Simulation summary

When Mn3B4 [Immm, orthorhombic] is calculated with DFT (PBE), the magnetic moment is 0.30 μ_B/atom.

We ran BLYP on covellite CuS [P63/mmc] (remark: the same as without the splitting, since it is a metal in BLYP) and found that its maximum Gamma-point phonon wavenumber with the LO-TO correction is 390 cm-1.

We ran vdW-DF2 on CuLa3GeSe7 [P63, hexagonal] and found that its ΔEf is -1.46 eV/atom.

When tetragonal spinel Mn3O4 is calculated with LAK, the isotropic modulus of rigidity is 54.6 GPa, the isotropic modulus of elasticity E is 145 GPa, the Poisson coefficient ν in the isotropic approximation is 0.327, the elastic stiffness c11 is 280 GPa, the elastic stiffness c12 is 85.1 GPa and the elastic stiffness c13 is 101 GPa.

Measurements on CuAs2O4 (P42/mbc) find a net moment of 0.15 μB/atom (at 1.85 K, by SQUID magnetometry, on randomly oriented crystals). We ran r²SCAN+D4 on CuAs2O4 [P42/mbc, tetragonal] and found that its magnetic moment is 0.14 μ_B/atom.

Measurements on RhHo (Pm-3m) find a volume of 19.44 Å³/atom (diffraction). We ran PET-OMat (a learned potential that was trained on PBE), at its own relaxed structure and not DFT's on B2 RhHo and found that its cell volume per atom is 19.8 Å^3/atom.

When LaH2 (Fm-3m) is measured, the formation enthalpy is -208 kJ/mol (roughly). We ran DFT (PBEsol) on fluorite-type LaH2 [Fm-3m, cubic] and found that its ΔEf is -0.68 eV/atom.

As measured, V2Hf (Fd-3m) has a C44 of 17 GPa (Laves C15, 200 K). We ran rev-vdW-DF2 on C15 V2Hf [Fd-3m, cubic] and found that its elastic stiffness c33 is 158 GPa, its elastic stiffness c44 is 2.2 GPa and its elastic stiffness c66 is 2.2 GPa.

Experimentally, PtMn (P4/mmm) has a volume of 13.79 Å³/atom (diffraction). We ran BEEF-vdW on PtMn [P4/mmm, tetragonal] and found that its cell volume per atom is 15.1 Å^3/atom.

When C14 Os2Y is calculated with revPBE+D3, the spin moment per Os atom is 0.00 Bohr magnetons.

Measurements on GaAgSe2 (I-42d) find a formation enthalpy of -0.6203 eV/atom (298 K, EMF). When chalcopyrite GaAgSe2 is calculated with optB86b-vdW, the ΔEf is -0.40 eV/atom.

When TmZn [Pm-3m] is calculated with AM05, the ΔEf is -0.34 eV/atom.

In experiments on WMnO4 (P2/c), the refractive index is 2.22 (huebnerite, at 589 nm) and the size of the birefringence is 0.13 (hübnerite, single crystal, at 589 nm). We ran revPBE on wolframite-type WMnO4 (remark: of the electrons alone, at long wavelengths) and found that its index of refraction (n) is 2.59 and its Δn is 0.320.

When LuSi [Cmcm, orthorhombic] is calculated with DFT (PBE), the ΔEf is -0.79 eV/atom.

Experiment gives NbCu3Se4 (P-43m) a = 5.655 Å (powder XRD). When sulvanite NbCu3Se4 [P-43m, cubic] is calculated with rev-vdW-DF2, the lattice parameter a is 5.641 Å.

When NbRh3 [Pm-3m] is calculated with HSE06+D3, the bulk modulus B is 319 GPa.